Formula & Space group & System & Method & Result & measured \\
\hline
C14 Laves phase Na$_{2}$Ba & - & - & r2SCAN meta-GGA & net moment 0.0 μB/atom & - \\
Mn2TeO6 & P42/mnm & gap: HSE06, wavelength: 365, thickness: 500 & r²SCAN with independent particles and HSE06's gap & spread of the onset of absorption between polarisations 0.00 eV; absorption coefficient at 365 nm 74.30 per μm; limiting solar efficiency of a film 500 nm thick 15.0 %; electronic permittivity by independent particles 7.18 & - \\
KAuS & Cmcm & - & rev-vdW-DF2 & volume 27 Å³/atom & volume = 26.89 Å³/atom (diffraction) \\
BaPd3Sb & Imma & - & r2SCAN meta-GGA & net moment 0.0 μB/atom & - \\
(XeF$_{2}$)(N$_{2}$O$_{4}$) & P-1 & - & HSE06 hybrid DFT & theoretical least direct gap 4.02 eV & - \\
Sc$_{3}$AlO$_{6}$ & R-3 & - & r²SCAN0 & electronic permittivity 3.59; lowest optical vibration at Γ 180 cm⁻¹; highest vibration at Γ, with the longitudinal shift 792 cm⁻¹ & - \\
Zn$_{4}$TeS$_{3}$ & Pmn2$_{1}$ & - & HSEsol & static permittivity 9 & - \\
Co2MnAl & Fm-3m & (210) surface & r2SCAN meta-GGA & surface energy 2.4 J/m2 & - \\
double perovskite barium manganese tungstate & Fm-3m & - & harmonic phonons in HSE06 (as a correction to r²SCAN's, with PBEsol+U's Born charges) & root-mean-square displacement of O along one axis at 298 K by HSE06 0.095 Å; mean frequency of O's phonons by HSE06 393 cm⁻¹ & - \\
YBiSn2O7 & Imma & - & r²SCAN+rVV10 & bulk modulus 185 GPa & - \\
Ir$_{7}$Pt & R-3m & - & r²SCAN+rVV10, from the optical spectrum & plasma energy of the free electrons 8.59 eV & - \\
La3CuGeSe7 & P63 & - & r²SCAN+rVV10 & volume 26 Å³/atom & volume = 25.46 Å³/atom (diffraction) \\
Y$_{4}$NiS$_{3}$ & P2/c & (111) surface plane, non-spin-polarized & r2SCAN meta-GGA & work function 2.8 eV & - \\
LiV$_{3}$O$_{8}$ (lithium trivanadate) & P2$_{1}$/m & - & r²SCAN+rVV10 & net moment 0.0 μB/atom & - \\
CaLaCrTiO6 & Cm & - & r2SCAN meta-GGA & net moment 0.0 μB/atom & - \\
CuMgInTe$_{3}$ & C222$_{1}$ & temperature: 300 & Boltzmann equation in the hybrid HSE06 & mean lattice thermal conductivity in HSE06 at 300 K 6 W/(m K); lattice thermal conductivity in its worst direction at 300 K by the Boltzmann equation in HSE06 4.98 W/(m K); ratio of the best direction's lattice thermal conductivity to the worst's at 300 K by the Boltzmann equation in HSE06 1.36; mean width of the phonons, as a share of their frequency, at 300 K by the Boltzmann equation in HSE06 1.50 %; share of the lattice thermal conductivity that is tunnelling between modes at 300 K by the Boltzmann equation in HSE06 2.00 % & - \\